DFT results

[DFT-PBE] Al: electronic density of states near the Fermi level (within about 0.4 eV) = 0.423 states/eV per atom, ħω_p (directional average) = 12.48 eV, direction-averaged ρλ = 4.999 10⁻¹⁶ Ω m² [observed: plasma energy = 14.8 eV, product of resistivity and mean free path = 7.6 10⁻¹⁶ Ω m² (single crystal, by Fuchs' model, residual resistivity against thickness)]
[DFT-PBEsol] CdAu3P6 in C2: electronic density of states near the Fermi level (within about 0.4 eV) = 0.277 states/eV per atom
[LAK] rock-salt HfN in Fm-3m: electronic density of states near the Fermi level (within about 0.4 eV) = 0.282 states/eV per atom
[DFT-r2SCAN] Zr6CN5 in P-3m1, #164, point defect V_Zr[0] (site 2 of 3), 36-atom supercell: electronic density of states near the Fermi level (within about 0.4 eV) = 0.252 states/eV per atom
[r2SCAN+SOC] C3GeSi6 in Cm, Al substituting for C (site 1 of 3), 1 in 9: electronic density of states near the Fermi level (within about 0.4 eV) = 0.129 states/eV per atom
[DFT-PBEsol] MoSiC2 in P3m1, #156, point defect Fe_Mo (site 1 of 2), site fraction 1/8: electronic density of states near the Fermi level (within about 0.4 eV) = 0.394 states/eV per atom
[DFT (LDA)] HfZrCN in R3m, S substituting for C, 1 in 7: electronic density of states near the Fermi level (within about 0.4 eV) = 0.240 states/eV per atom
[DFT-PBEsol] Nb2TaCN2 in Amm2, #38: electronic density of states near the Fermi level (within about 0.4 eV) = 0.428 states/eV per atom
[DFT-PBEsol] ordered Ge0.875Si0.125 in R3, #146, point defect In_Si, site fraction 1/4 (remark: doubtful: the average over energy may be far from the value at the Fermi level itself, and can even change the other way): electronic density of states near the Fermi level (within about 0.4 eV) = 0.192 states/eV per atom
[WC] Ag2NiSn in P4/nmm, Cd substituting for Ag (13-fold site), 25% Cd: electronic density of states near the Fermi level (within about 0.4 eV) = 0.423 states/eV per atom
[PW91] CsCl-type SiRu in Pm-3m: electronic density of states near the Fermi level (within about 0.4 eV) = 0.156 states/eV per atom
[rev-vdW-DF2] ordered NbS1.5Se0.5 in P3m1, #156 (remark: doubtful): electronic density of states near the Fermi level (within about 0.4 eV) = 0.691 states/eV per atom
[DFT-PBEsol] TiSi in Cmmm, #65, point defect Ge_Si, 6.25% Ge doping: electronic density of states near the Fermi level (within about 0.4 eV) = 0.599 states/eV per atom
[revPBE] TiAlO3 in R3c: electronic density of states near the Fermi level (within about 0.4 eV) = 0.493 states/eV per atom, spin polarization P close to the Fermi level = 96.87 %, maximum local spin moment = 0.796 μ_B
[DFT-PBE] B2 ScAg in Pm-3m, neutral Sc vacancy, 32-atom cell: electronic density of states near the Fermi level (within about 0.4 eV) = 0.965 states/eV per atom
[GFN1-xTB (tight binding)] Si3C2 in R3m, #160: electronic density of states near the Fermi level (within about 0.4 eV) = 0.114 states/eV per atom
[DFT-r2SCAN] TiW2NbSi4 in Pmm2, #25, point defect V_W[0] (next to 6 Si, 4 Ti and 2 W), 32-atom supercell: electronic density of states near the Fermi level (within about 0.4 eV) = 0.491 states/eV per atom
[DFT-PBE] Ni8GeSi3 in Pm, Au substituting for Ni (site 7 of 8), 12.5% Au: electronic density of states near the Fermi level (within about 0.4 eV) = 0.448 states/eV per atom
[DFT-PBE] Cu5ZnS4Te2 in P3m1, #156, point defect Sb_Te (5-fold site), site fraction 1/6: electronic density of states near the Fermi level (within about 0.4 eV) = 0.409 states/eV per atom
[DFT-r2SCAN] ordered Ba0.5Sr0.5TiTe3 in P-6m2, #187: electronic density of states near the Fermi level (within about 0.4 eV) = 0.399 states/eV per atom
[DFT-PBE] AlNi in C2/m: electronic density of states near the Fermi level (within about 0.4 eV) = 0.434 states/eV per atom
[DFT-PBE] Ta2Nb4C3 in C2/m, #12, point defect Ta_Nb[0] (site 1 of 2), 27-atom supercell: electronic density of states near the Fermi level (within about 0.4 eV) = 0.404 states/eV per atom
[DFT-r2SCAN] MoGeSi in I4mm, Ga substituting for Si, 1 in 9 (remark: doubtful): electronic density of states near the Fermi level (within about 0.4 eV) = 0.180 states/eV per atom
[DFT-r2SCAN] Fe2AlB2 MAB phase: electronic density of states near the Fermi level (within about 0.4 eV) = 0.217 states/eV per atom, spin polarization P close to the Fermi level = 13.29 %, maximum local spin moment = 1.575 μ_B [observed: ordered moment = 1.22 μB (for Fe, 5 K, SQUID saturation magnetization per Fe atom)]